1. Al7Pt2Nd3 (R-3m): r²SCAN volume 20 Å³ per atom
2. TiCuTlTe3 (Cmcm): r²SCAN volume 27 Å³ per atom
3. Ti3CN (R3m): r²SCAN+rVV10 volume 12 Å³ per atom
4. ZrGe2N4 (P-3m1): r²SCAN volume 12 Å³ per atom
5. pure-silica chabazite (SiO2) (R-3m): r²SCAN volume 22 Å³ per atom; vs experimental value: SiO2 (P3221): volume = 12.56 Å³/atom (298 K, diffraction)
6. V3B (Cmcm): r²SCAN volume 11 Å³ per atom
7. Hf2PtBe3 (P63/mmc): PBEsol volume 13 Å³ per atom
8. WTe3O12 (R-3): r²SCAN+rVV10 volume 12 Å³ per atom
9. AlBeCuSi2S7 (P61): r²SCAN volume 21 Å³ per atom
10. Ti4GeSi3 (P21/m): r²SCAN volume 15 Å³ per atom
11. ErSi (Cmcm): r²SCAN volume 21 Å³ per atom; vs experimental value: volume = 20.52 Å³/atom (diffraction)
12. TiV11B8C4 (Cmmm): r²SCAN volume 9 Å³ per atom